Calculated properties

GGA-PBEsol gives a neutral Nb vacancy in Hf4NbC2N3 (I4mm) (50-atom cell) a mean density of states in a window of roughly ±0.4 eV centred on E_F of 0.251 states/eV per atom.
HSE06 hybrid DFT gives Cu2Ni3Ru (P3m1) a mean density of states in a window of roughly ±0.2 eV centred on E_F of 0.355 states/eV per atom, a spin polarization around the Fermi energy of -16.42 % and a largest local magnetic moment (spin contribution) of 1.036 μ_B.
HSE06 hybrid DFT gives the (001) surface of IrBiSe (P213) (6.3 Å film) a calculated smallest direct gap of 0.857 eV.
HISS gives the (1 1 0) face of NiCo2Fe (P4mm) (film thickness 3.5 Å) a total magnetic moment per atom of 2.00 μ_B/atom.
DD-RSH-CAM gives Ir substituting for Zn in chalcopyrite ZnGeP2 (I-42d) (1 in 8) a calculated largest eigenvalue gap in the neighborhood of the Fermi level of 0.484 eV, a calculated ε(lowest unoccupied) − ε(highest occupied) of 0.000 eV and a largest local magnetic moment (spin contribution) of 0.340 μ_B. Experimentally, undoped ZnGeP2 (I-42d) has a band gap of 2.0 eV (single crystal, absorption edge and electroreflectance).
r2SCAN meta-GGA predicts that the (10-10) surface of Y3MnAl3Ge2 (P-62m) (17.9 Å film) (remark: not the ground state) has a specific surface energy of 1.25 J m-2.
HISS gives Fe substituting for Co (Fe_{Co}) in Co8RhS8 (I4/mmm) (1 out of 16) a mean density of states in a window of roughly ±0.4 eV centred on E_F of 0.130 states/eV per atom.
HSE06 hybrid DFT gives the (1 0 0) face of BiSrLi (P4/nmm) (film thickness 7.2 Å) a calculated VBM–CBM gap of 0.92 eV.
GGA-PBEsol predicts that Hf substituting for Nb (Hf_{Nb}) in Fe3CrNb2 (P63/mmc) (1 out of 12) has a mean density of states in a window of roughly ±0.4 eV centred on E_F of 1.343 states/eV per atom, a spin polarization around the Fermi energy of -11.54 %, a total spin magnetic moment of the cell of 10.71 μ_B and a largest local magnetic moment (spin contribution) of 0.871 μ_B.
r2SCAN meta-GGA predicts that Co3Ru5Ge2Si6 (P4mm) (remark: doubtful) has a ΔE_f of -0.40 eV atom⁻¹.
rVV10 predicts that Hf3Zr2SSe9 (Cm) has a lowest q = 0 optical phonon frequency ν_opt (minus sign if imaginary) of 30.81 1/cm.
r2SCAN meta-GGA gives the (0 0 1) face of monoclinic trinickel tetraselenide (film thickness 5.3 Å) a mean density of states in a window of roughly ±0.2 eV centred on E_F of 0.754 states/eV per atom.
GGA-PBEsol predicts that a neutral C monovacancy (V_{C}) (next to 3 Mo and 1 Si) in MoSi2C3 (P63mc) (supercell size: 48 atoms, reference: pure elements) has an energy of formation of 0.89 eV.
GGA-PBEsol predicts that a neutral Ni monovacancy (V_{Ni}) (next to 4 In and 8 Ni) in InNi6Ta (P4/mmm) (32-site supercell) (remark: doubtful: the average over energy may be far from the value at the Fermi level itself, and can even change the other way) has a mean density of states in a window of roughly ±0.4 eV centred on E_F of 0.458 states/eV per atom.
MS-PBEl gives Se substituting for Te (Se_{Te}) in SnTiTe4 (I-4) (1 out of 32) (remark: doubtful: it includes the strain energy of another functional's geometry) a substitution energy E_sub of -0.50 eV.
r2SCAN meta-GGA gives W substituting for Si (W_{Si}) in Ti5Si3 (pentatitanium trisilicide) (P63/mcm) (1 out of 12) a substitution energy E_sub of 3.46 eV.
PBEsol+DMFT predicts that the (1 0 0) face of Pd8Cr (I4/mmm) (film thickness 4.1 Å) (remark: not the ground state) has a calculated VBM–CBM gap of 0.00 eV.
vdW-DF predicts that RuBaO4F (C2/m) has a largest local magnetic moment (spin contribution) of 0.487 μ_B.
HSEsol gives the (0 1 0) face of Mo3Nb2Ta (Amm2) (film thickness 9.6 Å) a calculated VBM–CBM gap of 0.00 eV.
HISS gives the (11-20) face of CuSiAsS (R3m) (film thickness 5.6 Å) (remark: doubtful) a work function Φ of 5.81 eV.
CHGNet 0.3.0 (machine-learned potential) gives the (010) surface of Ca3Al2Si2 (Immm) (6.7 Å film) a specific surface energy of 0.60 J m-2.
r2SCAN meta-GGA gives a Si substitutional (Si_{W}) (12-fold site) in A15 tungsten (1 out of 32) a cell parameter a of 5.038 Å, an average distance from the impurity site to the 12 nearest atoms of 2.786 Å and a ΔV_atom/V_atom of -0.896 %.
r2SCAN meta-GGA gives the (10-10) surface of Rb2CdSnCl6 (R-3) (4.4 Å film) a mean NN distance of 2.645 Å, an extent of the slab's atomic coordinates along the surface normal of 3.484 Å and a shortest nearest-neighbor distance of 2.490 Å.
N12 predicts that Fe9Y2Lu (R-3m) (remark: doubtful: it includes the strain energy of another functional's geometry) has a ΔE_f of -0.02 eV atom⁻¹.
rVV10 predicts that In substituting for Pt (site 2 of 2) in SnPt4S10 (P-1) (1 in 8) has a substitution energy E_sub of 0.37 eV.
GGA-PBEsol predicts that a neutral Ag monovacancy (V_{Ag}) (site 1 of 2) in Ag2Ba4O (P21/m) (28-site supercell) has a mean density of states in a window of roughly ±0.4 eV centred on E_F of 0.722 states/eV per atom.
r2SCAN+D3(BJ) predicts that Nb3TaS8 (R3m) has a calculated VBM–CBM gap of 0.00 eV.
HSE06 hybrid DFT predicts that a neutral Ti-on-Mo antisite defect (Ti_{Mo}) in AuMoTi2 (P4/mmm) (supercell size: 32 atoms, reference: pure elements) (remark: doubtful: it includes the strain energy of another functional's geometry) has an energy of formation of 0.65 eV.
GFN1-xTB (tight binding) gives Al3Ga3PAs5 (R3) an elastic tensor component C44 of 25.39 GPa, a Γ-point frequency of the computational cell's topmost phonon branch of 371.9 1/cm, a VRH Poisson's ratio of 0.286, a theoretical Vickers hardness (H_v, empirical model) of 4.723 GPa, a longitudinal sound velocity v_l (polycrystalline) of 4.950 km s⁻¹ and a speed of sound (shear waves, polycrystal) of 2.708 km s⁻¹.
DFT-LDA gives the (1 0 0) face of AlGaCu (P4/nmm) (film thickness 16.3 Å) (remark: doubtful: it includes the strain energy of another functional's geometry) a specific surface energy of 1.34 J m-2.
HSE06 hybrid DFT gives a neutral Ba monovacancy (V_{Ba}) (5-fold site) in GaAg2Ba4 (R-3m) (28-site supercell) a mean density of states in a window of roughly ±0.4 eV centred on E_F of 0.699 states/eV per atom.
r2SCAN meta-GGA predicts that a (100) film of Pt2Pd2Sn (about 9 Å thick ({100} on the underlying tetragonal axes), with Co for the outermost Pd) has a total magnetic moment per atom of 0.31 μ_B/atom.